Computed values

We ran MACE-MPA-0 (machine-learned potential) on Mn3Cu3CdAl5 [P4mm] and found that its energy of formation is -0.18 eV/atom. When AuNiAl4 [No. 66] is calculated with PBEsol, the energy of formation is -0.37 eV/atom. We ran PBE on MgSnBi2 [R3m] and found that its energy of formation is 0.01 eV/atom. When AuNi3Sn4 [No. 51] is calculated with r2SCAN, the energy of formation is -0.18 eV/atom. When wurtzite AlAs [P63mc] is calculated with PBE, the energy of formation is -0.50 eV/atom. When AlAs (F-43m) is measured, the formation enthalpy is -28 kcal/mol. We ran rev-vdW-DF2 on InB3N4 [No. 12] and found that its energy of formation is -0.64 eV/atom. When GaB7N4As4 [Pmm2] is calculated with rev-vdW-DF2, the energy of formation is -0.07 eV/atom. We ran r2SCAN+rVV10 on Mn2SbCl [No. 156] (remark: doubtful: it includes the strain energy of another functional's geometry) and found that its energy of formation is -0.39 eV/atom. We ran PBEsol on In3N2Sb [I-4m2] and found that its energy of formation is 0.19 eV/atom. When LiLaW2S8 [No. 82] is calculated with PBE (remark: doubtful: it includes the strain energy of another functional's geometry), the energy of formation is -0.79 eV/atom. When Bi2Mn2Ga2O9 [Pbam] is calculated with PBE+U, the energy of formation is -1.98 eV/atom. We ran SevenNet-l3i5 (machine-learned potential) on Fe4Co3Ni [No. 25] and found that its energy of formation is -0.09 eV/atom. When PdCd2 [I4/mcm] is calculated with PBEsol, the energy of formation is -0.25 eV/atom. We ran r2SCAN on Nb3Ir3SnGeSi2 [No. 6] and found that its energy of formation is -0.39 eV/atom. We ran SevenNet-l3i5 (machine-learned potential) on Y2O3 [No. 56] and found that its energy of formation is -3.38 eV/atom. Experimentally, Y2O3 (Ia-3) has a formation enthalpy of -1905.3 kJ/mol (298 K). We ran MACE-MPA-0 (machine-learned potential) on Fe3NiSi8 [No. 47] and found that its energy of formation is -0.34 eV/atom. When CdGa2As2 [No. 65] is calculated with PBE (remark: doubtful: it includes the strain energy of another functional's geometry), the energy of formation is 0.14 eV/atom. We ran PBE on HfSiO4 [F222] and found that its energy of formation is -3.05 eV/atom. Experimentally, HfSiO4 (I41/amd) has a formation enthalpy of -3.542 eV/atom (powder, 298 K, drop solution calorimetry). We ran RPBE on ordered SnSe0.5Te1.5 [No. 6] (remark: doubtful: it includes the strain energy of another functional's geometry) and found that its energy of formation is -0.14 eV/atom. When TaOS [No. 31] is calculated with PBE (remark: doubtful: it includes the strain energy of another functional's geometry), the energy of formation is -1.59 eV/atom. We ran rev-vdW-DF2 on ordered ZrSe0.5Te1.5 [No. 156] and found that its energy of formation is -0.89 eV/atom. We ran SevenNet-l3i5 (machine-learned potential) on ordered ZnHf0.5Zr0.5O3 [No. 123] and found that its energy of formation is -1.95 eV/atom. We ran LDA on RuAg4 [No. 2] (remark: not the ground state) and found that its energy of formation is 0.44 eV/atom. When GaAlNSb [No. 156] is calculated with SevenNet-l3i5 (machine-learned potential), the energy of formation is -0.03 eV/atom. We ran PBE on SiWO5 [No. 6] (remark: doubtful: it includes the strain energy of another functional's geometry) and found that its energy of formation is -2.17 eV/atom. We ran MACE-MPA-0 (machine-learned potential) on Ba2CuO3 [Immm] and found that its energy of formation is -2.07 eV/atom. When PbFeZr2O6 [P4/mmm] is calculated with PBEsol, the energy of formation is -2.10 eV/atom. We ran PET-MAD-S 1.6 (machine-learned potential) on ordered Mg0.25Cd0.5Hg0.25Se [No. 38] and found that its energy of formation is -0.81 eV/atom. When InGaO3 [C2/m] is calculated with r2SCAN, the energy of formation is -1.86 eV/atom. When VPtSi [P-62m] is calculated with vdW-DF-C09 (remark: not the ground state; doubtful: it includes the strain energy of another functional's geometry), the energy of formation is -0.59 eV/atom. When MnP-type ZrTe is calculated with optB86b-vdW, the energy of formation is -0.92 eV/atom. When Cs2Se3 [Cmc21] is calculated with PBE (remark: doubtful: it includes the strain energy of another functional's geometry), the energy of formation is -0.80 eV/atom.